Simulation summary

Crystal & Space group & Functional & Average volume per atom [A^3/atom] & experiment \\
\hline
tetragonal zirconium oxide (ZrO$_2$) & P4/nbm & r2SCAN meta-GGA & 11.2 & ZrO2 (P21/c): volume = 11.73 Å³/atom (298 K, diffraction) \\
orthorhombic MnPtZn intermetallic & Imm2 & r2SCAN meta-GGA & 14.4 & - \\
rhombohedral yttrium silver zirconium telluride (Y$_3$Ag$_3$ZrTe$_8$) & R$\bar{3}$m & r2SCAN+rVV10 & 30.1 & - \\
triclinic V(CO$_3$)$_2$ & P$\bar{1}$ & r2SCAN+U+rVV10 & 10.1 & - \\